First-principles data

crystal, space group, system, lab value, method, remark, result
ScTlSSe, "P-6m2, hexagonal", -, -, DFT-PBEsol, doubtful, effective mass of electrons 1.05 m₀
Na2SiSeO6, "R3, rhombohedral", "(11-20) biaxial strain, ε = +2.25%", -, hybrid DFT (HSE06), -, calculated band gap 4.87 eV
Ga3B2NAs4, "R3m, rhombohedral", -, -, MACE-MPA-0 (machine-learned potential), -, lowest optical-branch frequency at the BZ center (negative for an imaginary mode) 42.64 1/cm
α-boron, "R-3m, rhombohedral", [11-20] axis strained uniaxially by +1.5%, -, DFT-PBEsol, without LO-TO splitting, highest optical phonon frequency at Γ 1176 1/cm
ScSbNi2O6, "R3, rhombohedral", "(11-20) biaxial strain, ε = -0.5%", "unstrained ScSbNi2O6 (R3): ordered moment = 1.72 μB (for Ni, 4 K, neutron powder diffraction)", r²SCAN+rVV10, not the ground state, highest spin magnetic moment among all atomic sites 1.677 μ_B
BaErB2O6, "R-3, rhombohedral", -, -, DFT (r2SCAN), doubtful: the gap is so narrow that the bands may be inverted, effective mass of electrons 2.96 m₀
Au4Pb4Bi3Sb, "P-43m, cubic", -, -, SCAN, doubtful: it includes the strain energy of another functional's geometry, ΔH_mix relative to AuPbSb (F-43m) and AuPbBi (F-43m) -2.412 meV per atom
VRuPtAu, Pmmm, +1.5% biaxial strain in the (100) plane, -, r²SCAN+D3(BJ)-ATM, doubtful, net magnetization 0.07 μB/atom
Sc3Se2S2, "C2/m, monoclinic", -, -, LDA (VWN), -, DOS near EF (about ±0.2 eV) 0.302 states/eV per atom
W4GaC2As, "P-6m2, hexagonal", -, -, SOGGA, -, V/N 13.1 Å³ per atom
SrPtH2, "R-3m, rhombohedral", -, -, DFT-PBEsol, without LO-TO splitting, highest optical phonon frequency at Γ 2058 1/cm
Pb3SnS2Se2, "Cmmm, orthorhombic", at 6 gigapascals, -, hybrid DFT (HSE06), -, calculated band gap 0.00 eV
BaRuIrGe2, I-4m2, -, -, DFT-PBEsol, -, ΔEf -0.56 eV/atom
CaCu2SiS4, "I-42m, tetragonal", "+1.6% [100] uniaxial strain, lateral dimensions fixed", -, DFT (LDA), -, lowest optical-branch frequency at the BZ center (negative for an imaginary mode) 58.64 1/cm
hexagonal cadmium sulfide, -, -, band gap = 2.42 eV (hexagonal), TASK, -, calculated band gap 2.72 eV
Zr2Zn3In, "Pmm2, orthorhombic", -, -, DFT-PBEsol, -, ΔEf -0.32 eV/atom
CaScLiS3, "C2/m, monoclinic", -, -, DD-r²SCANH+SOC, -, calculated band gap 2.65 eV
NaZrAsO5, "C2/c, monoclinic", -, -, hybrid DFT (HSE06), -, calculated smallest valence-to-conduction band gap at the same k-point 5.102 eV; arithmetic mean of the Voigt and Reuss shear moduli 37.51 GPa; polycrystalline Young's modulus (Hill) 94.93 GPa; ν_VRH 0.265; longitudinal sound velocity vl (polycrystalline) 5.378 km/s; aggregate shear-wave velocity VS 3.040 km/s
Ca2La2Ru, "P4/mmm, tetragonal", -, -, DFT (r2SCAN), -, "DOS near EF (about ±0.2 eV) 0.891 states/eV per atom; orientationally averaged unscreened plasma frequency 2.694 eV; ħω_p,ab 2.813 eV; ρ × λ (directional average) 28.34 10⁻¹⁶ Ω m²; resistivity–mean free path product in the basal plane 26.09 10⁻¹⁶ Ω m²"
Mg2SSe, "I-42d, tetragonal", "(001) biaxial strain, ε = -3%", -, DFT (r2SCAN), -, V/N 23.8 Å³ per atom
Ir2Mg3, "P-3m1, trigonal", -, -, hybrid DFT (HSE06), -, ΔEf -0.16 eV/atom
LuCuGe, "P6_3/mmc, hexagonal", -, -, r²SCAN+SOC, -, V/N 17.9 Å³ per atom
Ca6PtAg, "Amm2, orthorhombic", [010] axis strained uniaxially by +1.5%, -, DFT-PBEsol, -, DOS near EF (about ±0.2 eV) 0.769 states/eV per atom; strain energy per atom 0.518 meV per atom; uniaxial stress (tension positive) 0.376 GPa
Cs2SrI3Cl, "Immm, orthorhombic", -, -, DFT (LDA), -, calculated band gap 3.59 eV